Formula	Symmetry	System	Method	Remark	Result	experiment
monoclinic Ag2PbO2 (silver plumbite)	C2/c	+1.5% biaxial strain in the (001) plane	DFT (PBE)	-	lattice parameter a 8.929 Å; lattice parameter b 9.266 Å; c-axis length 6.269 Å; volumetric mass density 7.966 g cm⁻³; mean nearest-neighbour (NN) spacing 2.143 Å; shortest center-to-vertex distance in the Pb coordination polyhedron 2.280 Å	Ag2PbO2 (C2/c): b = 8.704 Å (crystal structure refinement, on the paper's own axes)
trigonal C2Hf2SiZr	P3m1	-2.4% biaxial strain in the (0001) plane	PET-OMat-S (machine-learned potential)	-	average volume per atom 14.4 A^3/atom	-
Fe2Co2PdNi3	Pmm2	-	DFT (PBEsol)	-	DOS within ~0.2 eV of EF 0.754 states/eV per atom; spin polarization ratio near the Fermi energy -57.27 %; largest atomic spin magnetic moment 2.911 μ_B	-
tetragonal Ba2HfO6Pb	P4/mmm	-	WC	doubtful	conduction-band effective mass 0.25 m_e	-
InGaN2	P3m1	+2% biaxial strain in the (0001) plane	PET-OMat-S (machine-learned potential)	-	frequency of the lowest Γ-point optical mode (negative values denote imaginary frequencies) 112.0 cm-1	-
orthorhombic Al6NiPt2Ru3	Cmmm	-	DFT-LDA	doubtful: it includes the strain energy of another functional's geometry	formation energy from the elements -0.82 eV atom⁻¹	-
rock-salt NaBr	Fm-3m	-	r²SCAN+D4	-	computed minimum direct band gap 5.098 eV	band gap = 7.5 eV (NaCl structure)
trigonal CO8Si3	P3	-	r2SCAN meta-GGA	-	conduction-band effective mass 0.57 m_e	-
K3CrF7	P4/mbm	spins ferromagnetic	DFT (PBE)	-	average volume per atom 16.5 A^3/atom	-
LiNbO3-type zinc metagermanate	-	-	DFT (PBE)	-	formation energy from the elements -1.48 eV atom⁻¹	-
Ta2Nb2AsP3	C2	-1% uniaxial strain along [100]	r2SCAN meta-GGA	-	strain energy per atom 2.026 meV atom⁻¹; uniaxial tensile stress (negative in compression) -3.924 GPa	-
Si	P63/mmc	-	DFT-LDA	-	DOS within ~0.2 eV of EF 0.407 states/eV per atom	-
cubic IrSi2	Fm-3m	-	AM05	-	computed band-gap energy 0.00 eV	-
pyrite-type osmium disulfide	-	-	vdW-DF	-	bulk modulus 165 GPa	-
tetragonal CuO2Sr	-	-	DFT (PBEsol)	-	DOS within ~0.2 eV of EF 0.179 states/eV per atom; mean magnitude of the group velocity on the Fermi surface 6.728 10⁵ m/s; isotropic shear modulus μ (Hill approximation) 69.99 GPa; Hill-averaged Young's modulus 176.4 GPa; stiffness matrix element C11 264.0 GPa; stiffness matrix element C12 131.5 GPa	-
tetragonal hafnium oxide	-	-	SevenNet-0+D3(BJ) (machine-learned potential)	-	E − E_fluorite -17.56 meV atom⁻¹	-
rhombohedral AgCu3O2	R-3m	at 16 GPa	DFT (PBEsol)	-	computed band-gap energy 0.79 eV	-
cubic lead hafnate	Pm-3m	started as Pmmm	rSCAN	-	computed minimum direct band gap 2.933 eV	PbHfO3 (perovskite, Pbam): band gap = 3.4 eV (optical measurement)
InGa7PAs7	Cm	+3% biaxial strain in the (001) plane	DFT (PBE)	-	strain energy per atom 15.21 meV atom⁻¹; mean biaxial stress (tension positive) 3.329 GPa	-
WSe2 (tungsten diselenide)	-	two-dimensional (2D) nanosheet, +2% biaxial strain in its plane	DFT (PBEsol)	-	strain energy per atom 10.75 meV atom⁻¹; average in-plane stress (tensile positive) 2.813 N/m	-
hexagonal CrN (chromium nitride)	P-6m2	-	DFT (PBE)	-	formation energy from the elements -0.49 eV atom⁻¹	CrN (Fm-3m): formation enthalpy = -28.26 kcal/mol (298 K)
Co3NiCu4	C2	+1% biaxial strain in the (100) plane	EAM (force field)	-	strain energy per atom 2.010 meV atom⁻¹; mean biaxial stress (tension positive) 2.719 GPa	-
orthorhombic ordered Hf0.75Zr0.25N	Cmmm	-	DFT (PBE)	-	DOS within ~0.2 eV of EF 0.326 states/eV per atom	-
tetragonal AlCe2O6Ru	P4/mmm	at 2.5 GPa	DFT (PBEsol)	-	lattice parameter a 5.375 Å; c-axis length 3.805 Å; volumetric mass density 7.618 g cm⁻³; mean nearest-neighbour (NN) spacing 2.022 Å; shortest center-to-vertex distance in the Ru coordination polyhedron 1.902 Å; maximum first-shell bond length around ruthenium 1.973 Å	-